According to DFT-PBE, BaZrPb2O7 in No. 74 (remark: doubtful: it includes the strain energy of another functional's geometry) has a heat of formation of -1.8 eV per atom. According to DFT-r2SCAN, Hg6STe5 in No. 8 has a computed band gap of 0.0 eV. According to rev-vdW-DF2, Sn3ZnO4 in No. 12 has a computed lowest direct bandgap of 0.699 eV. According to DFT-PBEsol, Ba3Zr2SnO9 in No. 25 (cell parameters taken from Ba3Ti2SnO9) (remark: doubtful) has a directionally averaged hole effective mass (harmonic mean) of 1.139 m_0. At the SCAN level, PtTi2 in Immm shows an average DOS within approximately ±0.4 eV of the Fermi level of 1.370 states/eV per atom. According to GW (G0W0@PBE), GaAlN2 in No. 156 ((10-10)-plane biaxial strain: -2.4%) has a computed band gap of 4.1 eV. At the DFT-PBE level, a two-dimensional crystal of HfSeTe shows a work function of 4.8 eV. According to EAM (force field), AgCuAl in No. 12 ((001)-plane biaxial strain: +1.5%) (remark: doubtful: it relaxed to a cell whose proportions differ from the given one's by over 8%) has an E_strained − E_unstrained of 2.695 meV/atom and a ⟨σ∥⟩ (tension positive) of 1.829 GPa. At the PBE+rVV10L level, Ga in Cmce (+3.6% biaxial strain in the (100) plane) shows an average volume per atom of 21 Å³/atom. In the lab, unstrained Ga (Cmce) shows a volume of 19.47 Å³/atom (diffraction). At the rev-vdW-DF2 level, WMoTe4 in No. 187 (at a pressure of 6 GPa) shows a volumetric strain of -9.907 %. According to vdW-DF-C09, Pb2ZrHfO6 in No. 99 (remark: without LO-TO splitting) has a highest optical phonon frequency at Γ of 799 cm-1. According to DFT-PBE, LuCo3Pt2Sb in No. 166 has an average volume per atom of 16 Å³/atom.